TaIrCuAl in F-43m by PET-OMAD-S (machine-learned potential) → Hill-averaged shear modulus G_H 14.30 GPa, E_VRH 41.93 GPa, elastic constant C11 208.0 GPa, elastic constant C12 203.5 GPa, elastic constant C44 37.67 GPa, Poisson's ratio (Hill) 0.466
CuIn3Pd2 in P-3m1, #164 by SevenNet-0 (machine-learned potential) → Hill-averaged shear modulus G_H 9.46 GPa, E_VRH 27.58 GPa, elastic constant C11 129.6 GPa, elastic constant C12 102.8 GPa, elastic constant C13 93.52 GPa, elastic constant C33 140.6 GPa
Be2Si2PSb3 in C2 by HSE06 → ρ_calc 4.413 g/cm3, mean NN distance 2.306 angstrom, a 12.50 angstrom, unit-cell edge length b 5.629 angstrom, unit cell dimension c 5.616 angstrom, conventional unit-cell parameter β 116.4 degrees
AlCdTi6Zn4 in C2/m, #12 by PBEsol → atomic volume 15.5 Å^3/atom
PbZr in Cmcm, #63 by OFR2 → atomic volume 24.3 Å^3/atom
Al3VZr2 in R-3m, #166 by HSE06 (remark: without LO-TO splitting) → maximum zone-center phonon frequency (no LO-TO splitting) 456 1/cm
In3B2NP4 in R3m by r2SCAN → atomic volume 17.7 Å^3/atom
Bi2CsNa3Rb2 in R-3m, #166 by r2SCAN → CBM effective mass 0.10 m_0
phenacite-type Ge3N4, at 15 GPa by r2SCAN (remark: without LO-TO splitting) → maximum zone-center phonon frequency (no LO-TO splitting) 994 1/cm [measured: Ge3N4 (Fd-3m) at ambient pressure: highest zone-centre phonon 854 cm⁻¹ (polycrystal, Raman)]
full-Heusler Co2MnSi, +1% biaxial strain in the (001) plane by LDA → net spin moment 1.25 Bohr magnetons per atom [measured: unstrained Co2MnSi (Fm-3m): saturation moment per atom 1.27 μB]
Mg3Zn2O5 in I4/mmm, +1.8% shear strain between [001] and [100] by PET-MAD-S 1.6+D3(BJ) (machine-learned potential) → mean κ_lat (T = 300 K) 14.53 W/mK, phonon thermal conductivity κ_ph in the plane normal to c at 300 K 16.59 W/mK, average κ_L at 300 K (isotopically pure) 14.94 W/mK
Mg3STe2 in P-3m1, #164, +2% biaxial strain in the (10-10) plane, other dimensions held by r2SCAN → theoretical E_g 0.85 eV
Ge2O7SnZr in C2, #5 by HSE06 → a 7.203 angstrom, unit-cell edge length b 8.808 angstrom, unit cell dimension c 4.862 angstrom, ρ_calc 5.118 g/cm3, mean NN distance 1.820 angstrom, conventional unit-cell parameter β 100.7 degrees
PtSi3Ti4 in Cmmm, #65 by PET-MAD-S 1.6 (machine-learned potential) → bulk elastic modulus 158 GPa
F3RbTa in Pm-3m, #221, -1.5% biaxial strain in the (001) plane by r2SCAN (remark: without LO-TO splitting) → maximum zone-center phonon frequency (no LO-TO splitting) 484 1/cm
ReWS3Se in P3m1 by rVV10 → elastic constant C33 54.36 GPa, elastic constant C44 12.86 GPa, Poisson's ratio (Hill) 0.249
AgAl2Cu5 in P4/mmm, #123 by PET-OMat-S (machine-learned potential) → Hill-averaged shear modulus G_H 31.77 GPa, E_VRH 87.67 GPa, elastic constant C11 141.5 GPa, elastic constant C12 103.9 GPa, elastic constant C13 118.7 GPa, elastic constant C33 129.0 GPa
CsTlCu2Br3Cl in P1, +1.2% biaxial strain in the (001) plane by DD-RSH-CAM+SOC → theoretical minimum direct band gap 5.163 eV
V2CIn in P63/mmc by PBEsol+DMFT → largest persistent d-electron local moment in the paramagnet 0.170 μ_B, largest instantaneous d-shell moment m_inst 1.821 μ_B, quasiparticle mass enhancement 1.233
Y4Te3Se2S2 in C2 by TM → E_form -1.73 eV per atom
In4NiRh2 in I4/mmm, #139 by SevenNet-0 (machine-learned potential) (remark: without LO-TO splitting) → maximum zone-center phonon frequency (no LO-TO splitting) 206 1/cm
F6Fr3Sc in I4/m, #87 by r2SCAN → E_form -3.50 eV per atom
CsIn2KPb2 in P4mm, #99 by HSE06 → atomic volume 39.0 Å^3/atom
IrNiGe4 in P4/mmm by r2SCAN (remark: without LO-TO splitting) → maximum zone-center phonon frequency (no LO-TO splitting) 235 1/cm